Calculated properties

VI2Br (C2/m)
functional: HSE06
calculated E_g^dir: 1.45 eV
calculated fundamental gap including spin–orbit effects: 1.33 eV

orthorhombic-I ZrO2 (Pbca)
functional: HSE06
calculated E_g^dir: 5.17 eV
calculated fundamental gap including spin–orbit effects: 5.17 eV
lab value: ZrO2 (monoclinic, P21/c): smallest direct gap = 5.3 eV (electron energy loss spectroscopy); ZrO2 (phase not stated): band gap = 5.8 eV (gate oxide)

Ca2BiO4 (Fd-3m)
functional: HSE06
calculated E_g^dir: 1.32 eV
calculated fundamental gap including spin–orbit effects: 1.03 eV

C14H12O8Zn2 (I41/a)
functional: HSE06
calculated E_g^dir: 6.12 eV
calculated fundamental gap including spin–orbit effects: 6.06 eV

SrAlSb2 (C2/c)
functional: r2SCAN+rVV10
calculated E_g^dir: 0.72 eV
calculated fundamental gap including spin–orbit effects: 0.59 eV

Rb2KLaCl6 (P21/c)
functional: HSE06
calculated E_g^dir: 6.88 eV
calculated fundamental gap including spin–orbit effects: 6.80 eV

P4ON6 (Pnnm)
functional: HSE06
calculated E_g^dir: 6.34 eV
calculated fundamental gap including spin–orbit effects: 6.01 eV

Cs2TlInBr6 (Fm-3m)
functional: HSE06
calculated E_g^dir: 3.05 eV
calculated fundamental gap including spin–orbit effects: 2.18 eV
calculated minimum direct band gap with spin-orbit coupling: 2.97 eV

Ba2ZnSi2O7 (C2/c)
functional: GW (G0W0@r2SCAN)
calculated E_g^dir: 7.18 eV
QP weight at the VBM: 0.79
renormalisation factor Z at the conduction-band minimum: 0.86
calculated fundamental gap including spin–orbit effects: 7.01 eV
calculated minimum direct band gap with spin-orbit coupling: 7.18 eV

Cs2AgFeCl6 (Fm-3m)
functional: HSE06
calculated E_g^dir: 2.17 eV

RbZrS2F (P21/m)
functional: HSE06
calculated E_g^dir: 2.63 eV
calculated fundamental gap including spin–orbit effects: 2.61 eV

SrCoRhO6 (P1)
functional: HSE06
calculated E_g^dir: 1.54 eV

RbKS (Pnma)
functional: HSE06
calculated E_g^dir: 3.41 eV
calculated fundamental gap including spin–orbit effects: 3.41 eV

C6H11NO3S (C2)
functional: r2SCAN+rVV10
calculated E_g^dir: 4.61 eV

C4H18Cl4MnN8O4 (P21/c)
functional: HSE06
calculated E_g^dir: 4.77 eV

C8H6ClNO (P21/c)
functional: r2SCAN+rVV10
calculated E_g^dir: 3.42 eV

CuMoTeO6 (P-421m)
functional: r2SCAN+rVV10
calculated E_g^dir: 0.77 eV
calculated fundamental gap including spin–orbit effects: 0.63 eV

CdGaAsS (R3m)
functional: GW (G0W0@r2SCAN)
calculated E_g^dir: 1.54 eV
QP weight at the VBM: 0.77
renormalisation factor Z at the conduction-band minimum: 0.79
calculated fundamental gap including spin–orbit effects: 1.45 eV
calculated minimum direct band gap with spin-orbit coupling: 1.45 eV

AgCoSe2 (C2/m)
functional: HSE06
calculated E_g^dir: 1.09 eV
calculated fundamental gap including spin–orbit effects: 0.32 eV
calculated minimum direct band gap with spin-orbit coupling: 1.09 eV

Ca2PN3 (Cmce)
functional: GW (G0W0@r2SCAN)
calculated E_g^dir: 4.63 eV
QP weight at the VBM: 0.78
renormalisation factor Z at the conduction-band minimum: 0.82

CaBi4Si3O13 (P63)
functional: HSE06
calculated E_g^dir: 4.89 eV
calculated fundamental gap including spin–orbit effects: 4.02 eV
calculated minimum direct band gap with spin-orbit coupling: 4.10 eV

K3NpCl6 (P21/c)
functional: HSE06
calculated E_g^dir: 3.82 eV

Sr2MgSe3 (Pnma)
functional: HSE06
calculated E_g^dir: 3.10 eV
calculated fundamental gap including spin–orbit effects: 3.03 eV

Li4SiSe4 (Cmcm)
functional: HSE06
calculated E_g^dir: 3.17 eV
calculated fundamental gap including spin–orbit effects: 2.91 eV